Crystal, Symmetry, System, Functional, Remark, Result, experimental value
monoclinic Mg2Pb2S2TeSe, Pm, -, HSE06, -, computed electronic band gap 1.99 eV, -
Ca2HgO2Cl2, C2/m, -, r²SCAN, -, electron effective mass m* 0.66 mₑ, -
Cs2AgBr7, I4/mmm, -, LDA, -, V/N 32.7 Å3/atom, -
RhIrNi2Al4, Pmm2, -, r²SCAN, -, formation energy per atom -0.89 eV atom⁻¹, -
orthorhombic TiNb5NiPt, Pmm2, +0.75% biaxial strain in the (100) plane, r²SCAN+SOC, -, DOS within ~0.2 eV of EF 0.777 states/eV per atom, -
GaAlBAs2P, P1, P1 order with 50% unlike pairs, TM, doubtful: it includes the strain energy of another functional's geometry, formation energy per atom -0.11 eV atom⁻¹, -
Al2SnSe, I-42d, -, r²SCAN, -, C33 80.58 GPa; C44 35.89 GPa; Poisson's ratio νH in the Hill approximation 0.272; longitudinal wave velocity of the polycrystalline aggregate 4.811 km/s; transverse acoustic velocity vT in polycrystalline form 2.691 km/s; ΘD (elastic) 297.9 K, -
hexagonal TiCoGe, P-62m, -, r²SCAN, doubtful: it relaxed to a cell whose proportions differ from the given one's by over 8%, transverse acoustic velocity vT in polycrystalline form 3.440 km/s; ΘD (elastic) 475.4 K, -
rhombohedral TiSn3S7Se, R3m, +2% uniaxial strain along [0001], r²SCAN, doubtful, hole effective mass mh* harmonically averaged over directions 1.270 mₑ, -
monoclinic LiScTaCoCu2Al3, Pm, -0.8% biaxial strain in the (001) plane, r²SCAN, -, maximum distance from Li to its first-shell neighbors 3.024 angstrom; (001) out-of-plane strain 0.821 %, -
Mo3GeSi5, I4mm, +2% biaxial strain in the (110) plane, HSE06, -, computed electronic band gap 0.00 eV, -
brannerite-type zinc metavanadate, -, -, r²SCAN, -, V/N 11.0 Å3/atom, ZnV2O6 (C2): volume 11.07 Å³/atom (diffraction)
monoclinic Hf2TiSiO8, P2/m, -, MS-B86bl, -, V/N 11.0 Å3/atom, -
orthorhombic HfTiRh6In4, Amm2, "+2% biaxial strain in the (001) plane, other dimensions held", PET-MAD-S 1.6 (machine-learned potential), doubtful: it relaxed to a cell whose proportions differ from the given one's by over 8%, "elastic strain energy 13.67 meV atom⁻¹; average in-plane normal stress (+ tensile, − compressive) 6.395 GPa", -
cubic MgSn3N4, Pm-3m, -, vdW-DF-cx, -, DOS within ~0.2 eV of EF 0.202 states/eV per atom; Hill-averaged shear modulus GH 96.25 GPa; E_Hill 237.9 GPa; C11 272.4 GPa; C12 89.23 GPa; C44 99.48 GPa, -
Cu2CoSnS4, Fmm2, -, MS2, -, highest spin magnetic moment among all atomic sites 2.347 Bohr magnetons, -
tetragonal Tl4CdHgSi2S8, P-42m, -, HSE06, doubtful: it includes the strain energy of another functional's geometry, formation energy per atom -0.56 eV atom⁻¹, -
hexagonal lanthanum yttrium oxide, P-6m2, -1.6% biaxial strain in the (0001) plane, HSE06, -, a 6.038 angstrom; lattice constant c 3.151 angstrom; density 4.603 g cm⁻³; average nearest-neighbour interatomic distance 2.316 angstrom; d_min(Y–first shell) 2.293 angstrom; maximum distance from Y to its first-shell neighbors 2.293 angstrom, -
rhombohedral RuGaH6, R-3, -, HSE06, doubtful: it relaxed to a cell whose proportions differ from the given one's by over 8%, C44 27.27 GPa; highest spin magnetic moment among all atomic sites 0.609 Bohr magnetons; Poisson's ratio νH in the Hill approximation 0.155; longitudinal wave velocity of the polycrystalline aggregate 4.114 km/s; transverse acoustic velocity vT in polycrystalline form 2.628 km/s; ΘD (elastic) 424.8 K, -
BaMgBiF, P4/nmm, -, r²SCAN, doubtful, hole effective mass mh* harmonically averaged over directions 0.393 mₑ, -
monoclinic Pb6SSeTe4, Cm, -, r²SCAN, -, V/N 32.8 Å3/atom, -
monoclinic C4H7I2NTe2, Cc, -, SevenNet-l3i5 (machine-learned potential), -, V/N 19.7 Å3/atom, -
monoclinic C6H8N2O2, P2_1/c, at 1.5 GPa, rVV10, -, V/N 7.9 Å3/atom, "C6H8N2O2 (P21/c) at ambient pressure: volume 9.31 Å³/atom (293 K, diffraction)"
orthorhombic Mg2LiCd3Cu2, C222, -, SevenNet-l3i5 (machine-learned potential), -, formation energy per atom -0.06 eV atom⁻¹, -